DFT results

Bi3TaO8 (No. 7) by r2SCAN+rVV10 → heat of formation -1.81 eV/atom
D03 TaW3, (331) surface plane by DFT (r2SCAN) → γ_surf 3.66 J m⁻²
AgBi3S5 (C2/m) by the Bethe-Salpeter equation for an X-ray absorption spectrum (on r2SCAN's bands) (remark: at one of S's 5 sites) → S K-edge XANES first-peak cross section (BSE) 0.31 Mb
BiRhTe (No. 198), (100) surface plane by DFT (r2SCAN) → γ_surf 0.74 J m⁻²
Co5Ir2 (No. 12) by DFT (r2SCAN) → total magnetic moment per atom 1.66 Bohr magnetons per atom
chalcopyrite LiInTe2 by DFT (r2SCAN) → largest principal value of the r2SCAN BTE lattice thermal conductivity tensor at room temperature 6.35 W m⁻¹ K⁻¹
BaSrCeZrO6 (P-1), (001) surface by DFT (r2SCAN) → γ_surf 0.97 J m⁻²
PdSb2 (Pa-3) by isotropic Eliashberg theory in PBEsol → superconducting transition temperature from isotropic Eliashberg theory 0.0 K [lab value: superconducting temperature = 1.25 K]
Pd3Se2 (No. 155) by a learned potential, harmonic, on a structure that the potential relaxed and DFT didn't → lowest Γ-point optical phonon frequency from a machine-learned potential (negative if imaginary) 117 cm^-1, ML-potential frequency of the top Gamma-point phonon excluding the LO shift 229 cm^-1, lowest phonon frequency at cell-doubling wavevectors from a machine-learning potential (negative if imaginary) 52 cm^-1, MLIP minimum phonon frequency ω_min (negative if imaginary, otherwise 0) 0 cm^-1, highest phonon wavenumber calculated with a machine-learning force field 237 cm^-1, MLIP-predicted mean phonon wavenumber 150 cm^-1
Mo3P (No. 121) by DFT (r2SCAN) → volume 14.4 Å3/atom [lab value: volume = 14.46 Å³/atom (173 K, diffraction)]
ZrSnF6 (P2/c) by PBE0 → volume 15.1 Å3/atom [lab value: volume = 13.83 Å³/atom (295 K, diffraction)]
AgCuCdGeSe4 (No. 82), (110) surface plane by DFT (r2SCAN) (remark: perhaps lowered by a distortion) → γ_surf 0.50 J m⁻²
TlBa2NbO6 (No. 12), (100) surface plane by DFT (r2SCAN) → γ_surf 1.03 J m⁻²
Nb2Pd3Se8 (No. 55) by strained cells' levels (r2SCAN, without spin-orbit coupling) → hole deformation potential Ξ_h 1.7 eV
ordered Mn2Ga0.5Al2.5 (No. 123) by r2SCAN, from the optical spectrum → Drude plasma frequency 3.89 eV
Ti3SnN (Pm-3m) by r2SCAN, from the optical spectrum → Drude plasma frequency 3.53 eV
MnTeO3 (No. 62), (001) surface plane by r2SCAN+U → ionization potential (IP) 5.50 eV
TiMoC2 (No. 166) by DFT (r2SCAN) → TDDFT absorption depth at 30.4 nm 8.7 nm, TDDFT absorption depth at 58.4 nm 5.4 nm, R(30.4 nm) from TDDFT 1.88 %, R(58.4 nm) from TDDFT 30.2 %
chalcopyrite AgGaS2, (101) surface plane by r2SCAN+rVV10 → γ_surf 0.61 J m⁻²
Cs2In7Sb (No. 115), (102) surface plane by r2SCAN+rVV10 → γ_surf 0.53 J m⁻²
Pt2MnSi (Cmcm) by DFT (r2SCAN) → shear modulus G 65 GPa, Young modulus 174 GPa
La3YO6 (No. 148) by DFT (r2SCAN) → shear modulus G 46 GPa, Young modulus 122 GPa
CuMnGaS3 (No. 8) by DFT (r2SCAN) → shear modulus G 28 GPa, Young modulus 75 GPa
YGaO3 (No. 148) by DFT (r2SCAN) → total magnetic moment per atom 0.00 Bohr magnetons per atom